Calculated properties

Q: What does r2SCAN+D3(BJ) give for NbMoS2Se2 in P3m1?
A: The a-axis lattice constant is 3.314 angstrom and the lattice constant c is 12.53 angstrom.

Q: What does PBE give for α-NaS in P-62m?
A: The a-axis lattice constant is 7.672 angstrom, the lattice constant c is 5.383 angstrom, the ρ is 1.999 g/cm3, the average nearest-neighbor distance ⟨dNN⟩ is 2.527 angstrom and the closest atom–atom distance is 2.147 angstrom.
In experiments on it, a = 7.629, c = 5.394 Å (X-ray rotation and powder photographs) and the density is 2.01 g/cm³ (α, Na2O2 type).

Q: What does PBEsol give for a freestanding sheet of NbSSe?
A: The a-axis lattice constant is 3.360 angstrom and the thickness t measured between outermost atomic centres is 3.221 angstrom.

Q: What does PBEsol give for NaSr2O6Cl in Fm-3m?
A: The a-axis lattice constant is 7.728 angstrom.

Task: estimate the PBEsol result for Zn(Cu) in CuAlO2 in Pna21 (25% Zn).
Answer: a-axis lattice constant 5.284 angstrom, unit cell dimension b 6.427 angstrom, lattice constant c 5.230 angstrom, average distance from the dopant site to its 4 nearest neighbors 2.068 angstrom and change in cell volume per atom 1.649 %

Task: estimate the PBE result for ferroelectric LiNbO3.
Answer: a-axis lattice constant 5.189 angstrom, lattice constant c 14.02 angstrom, ρ 4.507 g/cm3, average nearest-neighbor distance ⟨dNN⟩ 1.925 angstrom and closest atom–atom distance 1.886 angstrom
As measured, it has a = 5.15, c = 13.863 Å (ferroelectric, single crystal, 298 K) and a density of 4.64 g/cm³ (trigonal 3m, single crystal).

Task: estimate the PBE+D3(BJ) result for WMoS4 in R3m.
Answer: a-axis lattice constant 3.155 angstrom and lattice constant c 36.09 angstrom

Task: estimate the PBE+D3(BJ) result for Sn4S7Se in Pm.
Answer: a-axis lattice constant 6.387 angstrom, unit cell dimension b 3.690 angstrom and lattice constant c 11.71 angstrom

Task: estimate the PBE result for P(O) (next to 2 Al and 1 Sn) in Ga2Al2SnO8 in C2/m (4.17% P).
Answer: a-axis lattice constant 12.02 angstrom, unit cell dimension b 3.131 angstrom, lattice constant c 9.601 angstrom, average distance from the dopant site to its 3 nearest neighbors 2.320 angstrom and change in cell volume per atom 4.597 %

Q: What does PBEsol give for wurtzite ZnSe in P63mc?
A: The a-axis lattice constant is 3.976 angstrom, the lattice constant c is 6.533 angstrom, the ρ is 5.359 g/cm3, the average nearest-neighbor distance ⟨dNN⟩ is 2.439 angstrom and the closest atom–atom distance is 2.439 angstrom.
In the lab, ZnSe (P63mc) shows a = 3.996, c = 6.54 Å (hexagonal) and a density of 5.26 g/cm³ (wurtzite, 300 K).

Task: estimate the PBE+D3(BJ) result for Pb(In) in InGaS2 in P63mc (1 in 8).
Answer: a-axis lattice constant 3.743 angstrom, lattice constant c 15.91 angstrom, average distance from the dopant site to its 4 nearest neighbors 2.700 angstrom and change in cell volume per atom 1.460 %

Q: What does PBE give for As(Te) in KLiTe in P4/nmm (under -1% of biaxial strain in the (001) plane, 1 in 8)?
A: The a-axis lattice constant is 4.795 angstrom, the lattice constant c is 7.777 angstrom, the average distance from the dopant site to its 4 nearest neighbors is 2.728 angstrom and the change in cell volume per atom is -0.719 %.

Q: What does PBEsol give for In2GaAs3 in P3m1?
A: The a-axis lattice constant is 4.192 angstrom and the lattice constant c is 20.82 angstrom.

Q: What does PBEsol give for a sheet of ZrF2?
A: The a-axis lattice constant is 3.051 angstrom, the average nearest-neighbor distance ⟨dNN⟩ is 2.236 angstrom, the thickness t measured between outermost atomic centres is 2.753 angstrom and the mean bond length at the F site for 3-fold coordination is 2.236 angstrom.

Task: estimate the r²SCAN result for D019 WIr3.
Answer: a-axis lattice constant 5.516 angstrom and lattice constant c 4.409 angstrom
In experiments on it, a = 5.499, c = 4.394 Å (powder, time-of-flight neutron diffraction).

Task: estimate the PBE+D3(BJ) result for Ga2SeS in P-6m2.
Answer: a-axis lattice constant 3.694 angstrom and lattice constant c 15.73 angstrom

Task: estimate the r²SCAN result for NbWAl6 in I4/mmm.
Answer: a-axis lattice constant 7.642 angstrom and lattice constant c 16.79 angstrom

Q: What does PBEsol give for HfO2 in Pca21?
A: The a-axis lattice constant is 5.205 angstrom, the unit cell dimension b is 4.998 angstrom, the lattice constant c is 5.021 angstrom, the ρ is 10.70 g/cm3, the average nearest-neighbor distance ⟨dNN⟩ is 2.054 angstrom and the closest atom–atom distance is 2.026 angstrom.
In experiments on HfO2 (tetragonal, P42/nmc), the density is 10010 kg/m³.

Task: estimate the r²SCAN result for a freestanding sheet of PbSe.
Answer: a-axis lattice constant 4.384 angstrom, average nearest-neighbor distance ⟨dNN⟩ 2.792 angstrom, thickness t measured between outermost atomic centres 2.818 angstrom and mean bond length at the Se site for 5-fold coordination 3.039 angstrom

Task: estimate the PBEsol result for GaVC2 in R3m.
Answer: a-axis lattice constant 3.286 angstrom, lattice constant c 15.51 angstrom, ρ 4.970 g/cm3, average nearest-neighbor distance ⟨dNN⟩ 1.905 angstrom and closest atom–atom distance 1.811 angstrom

Q: What does PBEsol give for W(Nb) in Ta2NbN3 in P-62m (1 in 6)?
A: The a-axis lattice constant is 5.182 angstrom, the lattice constant c is 5.786 angstrom, the average distance from the dopant site to its 6 nearest neighbors is 2.133 angstrom and the change in cell volume per atom is -0.325 %.

Task: estimate the PBE result for BaAl4 in Immm (under -3% of biaxial strain in the (100) plane).
Answer: a-axis lattice constant 4.443 angstrom, unit cell dimension b 4.683 angstrom and lattice constant c 10.99 angstrom

Task: estimate the PBE result for PdNiGe2 in P21/m.
Answer: a-axis lattice constant 5.607 angstrom, unit cell dimension b 3.550 angstrom, lattice constant c 6.095 angstrom, ρ 8.497 g/cm3, average nearest-neighbor distance ⟨dNN⟩ 2.418 angstrom and ∠(a, c) of the conventional cell 90.29 °

Task: estimate the PBE result for HfTiGe2Si2 in C2.
Answer: a-axis lattice constant 5.059 angstrom, unit cell dimension b 8.645 angstrom, lattice constant c 5.114 angstrom, ρ 7.304 g/cm3, average nearest-neighbor distance ⟨dNN⟩ 2.646 angstrom and ∠(a, c) of the conventional cell 119.6 °

Task: estimate the PBEsol result for W(Mo) in Li2HfMoO6 in R3 (1 in 4).
Answer: a-axis lattice constant 5.151 angstrom, lattice constant c 13.78 angstrom, average distance from the dopant site to its 6 nearest neighbors 1.926 angstrom and change in cell volume per atom 0.144 %

Q: What does r²SCAN give for Sn(In) in InAlN2 in R-3m (25% Sn)?
A: The a-axis lattice constant is 3.090 angstrom, the lattice constant c is 15.46 angstrom, the average distance from the dopant site to its 6 nearest neighbors is 2.334 angstrom and the change in cell volume per atom is 2.068 %.

Q: What does r2SCAN+D3(BJ) give for Nb2S5 in Pmmn?
A: The a-axis lattice constant is 4.554 angstrom, the unit cell dimension b is 14.50 angstrom, the lattice constant c is 5.868 angstrom, the ρ is 2.966 g/cm3, the average nearest-neighbor distance ⟨dNN⟩ is 2.256 angstrom and the mean spacing of neighbouring layers is 5.868 angstrom.

Task: estimate the PBE+D3(BJ) result for Cl(S) (site 2 of 3) in Hf4S7Se in P3m1 (1 in 21).
Answer: a-axis lattice constant 7.218 angstrom, lattice constant c 5.859 angstrom, average distance from the dopant site to its 3 nearest neighbors 2.680 angstrom and change in cell volume per atom 0.014 %

Q: What does PBEsol give for Ga(Ge) (site 3 of 3) in Sn2Ge3Si3 in P3m1 (1 in 12)?
A: The a-axis lattice constant is 4.078 angstrom, the lattice constant c is 13.54 angstrom, the average distance from the dopant site to its 4 nearest neighbors is 2.521 angstrom and the change in cell volume per atom is -0.357 %.

Task: estimate the r²SCAN result for Ga(Al) (next to 4 Cu and 4 Ir) in IrCoCuAl3 in P4mm (1 in 12).
Answer: a-axis lattice constant 2.924 angstrom, lattice constant c 8.859 angstrom, average distance from the dopant site to its 8 nearest neighbors 2.590 angstrom and change in cell volume per atom 0.187 %

Q: What does PBEsol give for Sb(Si) (next to 4 Ni, 1 Pd, 1 Pt and 4 Si) in PtPd2NiSi4 in P4mm (under -2.4% of biaxial strain in the (001) plane, 6.25% Sb)?
A: The a-axis lattice constant is 3.232 angstrom, the lattice constant c is 10.20 angstrom, the average distance from the dopant site to its 10 nearest neighbors is 2.676 angstrom and the change in cell volume per atom is 1.856 %.

Q: What does PBEsol give for Y substituting for La in LaMn2Li3 in P6/mmm (1 in 6)?
A: The a-axis lattice constant is 5.166 angstrom, the lattice constant c is 4.843 angstrom, the average distance from the dopant site to its 6 nearest neighbors is 2.966 angstrom and the change in cell volume per atom is -1.006 %.